Simulation summary

PET-OMat-S (machine-learned potential) predicts that IrPdNi₂Si₄ [Pm] (remark: without LO-TO splitting) has an ω_max(Γ) of 444 1/cm.
GGA-PBE gives orthorhombic lanthanum orthotantalate ((001) in-plane biaxial strain of +3%, no out-of-plane cell relaxation) (remark: doubtful) a CBM effective mass of 1.60 mₑ.
GGA-PBE gives PdPtTe₂ [Pmmm] (-1.5% uniaxial deformation along [001]) a DOS near EF (about ±0.2 eV) of 0.155 states/eV per atom, a mean magnitude of the group velocity on the Fermi surface of 6.094 10⁵ m/s, an energy relative to the unstrained structure of 1.382 meV atom⁻¹ and a uniaxial stress σ (positive in tension) of -1.005 GPa.
PET-MAD-S 1.6 (machine-learned potential) gives TiVGe2 [Pmmm] a volume of 15 Å³/atom.
GGA-PBEsol predicts that rutile SnO2 [P42/mnm] has an energy difference ΔE with respect to the P6222 phase of -477.3 meV atom⁻¹.
GGA-PBEsol gives metallic silver a DOS near EF (about ±0.2 eV) of 0.262 states/eV per atom, a mean magnitude of the group velocity on the Fermi surface of 14.21 10⁵ m/s, a Hill shear modulus of 35.15 GPa, a Young's modulus E in the Hill approximation of 95.97 GPa, a stiffness matrix element C11 of 143.5 GPa and a stiffness matrix element C12 of 106.1 GPa. In experiments on it, the shear modulus is 27 GPa, the Young's modulus is 82.7 GPa (isotropic), the C11 is 124 GPa (single crystal, 300 K) and the C12 is 92 GPa (cubic, single crystal, 298 K, adiabatic).
PBE+U gives cubic barium metatitanate [Pm3̄m] (remark: doubtful) a directionally averaged hole effective mass (harmonic mean) of 1.171 mₑ.
HSE06 hybrid DFT gives an atomically thin sheet of burnt lime a calculated E_gap of 3.6 eV.
PET-OMat-S (machine-learned potential) gives Ti₅Al₃N₈ [C2/m] (remark: without LO-TO splitting) an ω_max(Γ) of 676 1/cm.
Stillinger-Weber (force field) gives CdHgSSe [R3m] (+2.4% uniaxial strain along [0001], other dimensions held) an energy relative to the unstrained structure of 4.689 meV atom⁻¹ and a uniaxial stress σ (positive in tension) of 2.348 GPa.
GGA-PBE predicts that SrMn₂O₄ [C2/c] (+0.5% uniaxial deformation along [100]) has a magnetization M of 0.0 μB/atom.
non-SCC DFTB (tight binding) gives β-quartz silicon(IV) oxide (-2.4% (101̄0) biaxial strain) an energy relative to the unstrained structure of 10.24 meV atom⁻¹ and an average in-plane stress (tensile positive) of -5.263 GPa.
PW91 predicts that BaCaZr₂O₆ [Pmm2] (remark: doubtful: it includes the strain energy of another functional's geometry) has a formation energy of -3.3 eV atom⁻¹.
rSCAN gives Ta₂NbGe₃ [P3̄m1] a DOS near EF (about ±0.2 eV) of 0.618 states/eV per atom.
GGA-PBEsol predicts that KGaSiO₄ [P6₃] has a calculated E_gap of 4.0 eV.
GGA-PBE predicts that wurtzite indium monoarsenide [P6₃mc] ((0001) in-plane biaxial strain of -4.5%, no out-of-plane cell relaxation) has an energy relative to the unstrained structure of 49.83 meV atom⁻¹ and an average in-plane stress (tensile positive) of -6.598 GPa.
GGA-PBEsol gives TaIrCo₂ [P4/mmm] (at p = 10 GPa) a relative volume change of -3.078 %.
optB88-vdW gives orthorhombic palladium diselenide a volume of 21 Å³/atom. Measurements on PdSe2 (Pbca) find a volume of 21.20 Å³/atom (diffraction).
MACE-MPA-0 (machine-learned potential) gives TiSi₂O₆ [C2] (+2% uniaxial deformation along [010]) an energy relative to the unstrained structure of 1.183 meV atom⁻¹ and a uniaxial stress σ (positive in tension) of 1.228 GPa.
r2SCAN meta-GGA gives SrLuCuS₃ [Cmcm] (-1.5% (001) biaxial strain) an energy relative to the unstrained structure of 5.031 meV atom⁻¹ and an average in-plane stress (tensile positive) of -2.407 GPa.
SCAN gives an atomically thin sheet of Mo₂S₃Se (remark: doubtful) an electron affinity χ of 4.1 eV.
GGA-PBE gives LaYCo10 [Pmmm] a magnetization M of 1.2 μB/atom.
SevenNet-l3i5 (machine-learned potential) gives PbCdSiTe₄ [R3m] a formation energy of -0.1 eV atom⁻¹.
GGA-PBE gives Ba2Ta2O7 [Fd-3m] (remark: doubtful) an average electronic part of the relative permittivity of 5.278 and a n∞ (orientational average) of 2.297.
GGA-PBE gives PdNiSi₂ [Pmc2₁] (-2.4% uniaxial deformation along [100]) a calculated E_gap of 0.0 eV.
GGA-PBEsol gives CoZnO₃ [R3̄] (-1% uniaxial deformation along [0001]) a magnetization M of 0.2 μB/atom.
r2SCAN meta-GGA predicts that Si₄GeSn₃ [Cm] (-4.5% (001) biaxial strain) has a cell parameter a of 13.31 Å, a length of lattice vector b of 3.952 Å, a unit cell dimension c of 7.428 Å, a D_calc of 4.645 g/cm3, an average nearest-neighbor distance of 2.443 Å and a distance from tin to the closest atom in its first coordination shell of 2.518 Å.
GGA-PBE predicts that rock-salt lead monoselenide has a volume of 30 Å³/atom. Measurements on it find a volume of 28.71 Å³/atom (diffraction).
PET-OMAD-S (machine-learned potential) predicts that TiSF₂ [P4/mmm] has a Hill shear modulus of 51.61 GPa, a Young's modulus E in the Hill approximation of 131.6 GPa, a stiffness matrix element C11 of 232.5 GPa, a stiffness matrix element C12 of 14.68 GPa, a stiffness matrix element C13 of 24.21 GPa and a stiffness matrix element C33 of 294.9 GPa.
GGA-PBE predicts that Hf₃SnO₈ [I4̄2m] has a volume of 11 Å³/atom.
r2SCAN meta-GGA predicts that ZrCo₃P₂ [P6/mmm] (remark: doubtful) has a magnetization M of 0.2 μB/atom.
PET-OMat-S (machine-learned potential) predicts that YCd2Si2 [P-3m1] has a lowest ω_opt(Γ) (< 0 if imaginary) of 74.48 1/cm.